DFT results

rhombohedral GeSb2S4 (R-3m) by r²SCAN+rVV10 => density of states within about 0.2 eV of the Fermi energy 0.350 states/eV per atom
SrAl2ZrO6 (P4/mmm) by SevenNet-l3i5 (machine-learned potential) => lowest zone-centre optic mode frequency (negative when imaginary) -225.2 cm^-1
tetragonal CsRbGe2Cl6 (P4/mmm) by PBEsol => calculated electronic band gap 0.56 eV
trigonal Pb3Si3C4Ge2 (P3m1), -3% [1-100] uniaxial strain by rev-vdW-DF2 => mass density 7.116 g/cm3, avg. NN distance r_NN 2.145 Å, smallest first-neighbour distance of silicon 1.874 Å, longest Si–neighbour distance in the first coordination sphere 2.452 Å, mean transverse strain ε_trans 0.713 %
Ga2AlN3 (P63mc) by PET-MAD-S 1.6 (machine-learned potential) => V/N 11.1 Å3/atom
ZrTi5N6 (C2/m), -2% biaxial strain in the (001) plane by PBE => V/N 9.8 Å3/atom
rhombohedral Li2TaSbO6 (R3) by PBE => V/N 11.7 Å3/atom
VN (P63/mmc), on the lattice of MoN by revPBE => calculated electronic band gap 0.00 eV; vs experiment: unstrained VN (NaCl type, Fm-3m): band gap 0 eV (a metal, no gap)
trigonal HfPd2Te4Se2 (P3m1) by PBE+D3(BJ) => unit-cell parameter a 3.894 Å, c-axis length 16.37 Å, mass density 8.185 g/cm3, avg. NN distance r_NN 2.689 Å, smallest first-neighbour distance of hafnium 2.869 Å, longest Hf–neighbour distance in the first coordination sphere 2.876 Å
monoclinic HfZr2TiO8 (Pm), -0.75% isotropic strain within the (100) plane by PBEsol => E_strained − E_unstrained 1.639 meV/atom, average in-plane stress (tensile positive) -2.788 GPa
trigonal YLuAl2O6 (P-3m1) by PBE => compression modulus 176 GPa
cubic cerium monotelluride (CeTe) (Fm-3m), -0.75% isotropic strain within the (001) plane by PBE => density of states within about 0.2 eV of the Fermi energy 3.787 states/eV per atom, mean magnitude of the group velocity on the Fermi surface 1.031 10⁵ m/s, spin polarisation near the Fermi level 74.76 %, largest local magnetic moment (spin contribution) 0.814 Bohr magnetons; vs experiment: unstrained CeTe (Fm-3m): ordered moment 0.3 μB (for Ce)